DFT results

| crystal | space group | system | functional | computed lowest direct band-gap energy E_dir [eV] | experiment |
|---|---|---|---|---|---|
| wurtzite OZn | - | biaxially strained by +1% in the (0001) plane | HSE06@PBE | 2.583 | unstrained OZn (P63mc): band gap = 3.44 eV (0 K, direct) |
| AlInP2 | P-4m2, no. 115 | in the unit cell of GaAlP2 | DFT (LDA) | 1.737 | Al0.5In0.5P (alloy, F-43m): smallest direct gap = 2.69 eV (film, 5 K) |
| O3-NaScO2 | R-3m | - | DFT-HSE06 | 6.613 | - |
| normal spinel Al2MgO4 | - | biaxially strained by -4.5% in the (001) plane | TPSS | 5.686 | - |
| K2S | Fm-3m | at 8 GPa | PBE+D3 | 3.664 | - |
| CuS2Sc | P3m1, no. 156 | - | GW (G0W0@PBE) | 2.570 | smallest direct gap = 2.3 eV (optical absorption) |
| Sc2GaN3 | P-3m1 | - | DFT (LDA) | 1.962 | - |
| fluorite-type SrCl2 | Fm-3m | -1.5% uniaxial strain along [111] | GW (G0W0@PBE) | 8.040 | unstrained SrCl2 (Fm-3m): band gap = 7.5 eV (Cl K and L2) |
| BGaP2 | P-4m2, no. 115 | - | DFT-HSE06 | 1.450 | - |
| Al2S4Zn | Fd-3m, no. 227 | - | HSE06@PBE | 3.443 | - |
| NaCl-type SeSr | - | - | DFT-PBE | 2.806 | smallest direct gap = 4.47 eV (single crystal, optical spectra) |
| half-Heusler BiCoZr | - | - | HSEsol | 2.430 | - |
| orthorhombic FeSe2 | - | under uniaxial strain of +2% in the [001] direction | HSEsol | 2.121 | - |
| hexagonal Na3Sb | P63/mmc, no. 194 | biaxially strained by -2% in the (0001) plane | PBE0@PBE | 1.676 | Na3Sb (hexagonal, Na3As type, P63/mmc): band gap = 1.1 eV (n-type) |
| AlB2N2P | P3m1, no. 156 | -3% equibiaxial strain in (0001), other strain components zero | LAK | 2.117 | - |
| AsLi3 | P63/mmc, no. 194 | in the unit cell of Li3P | HSE06@PBE | 2.817 | - |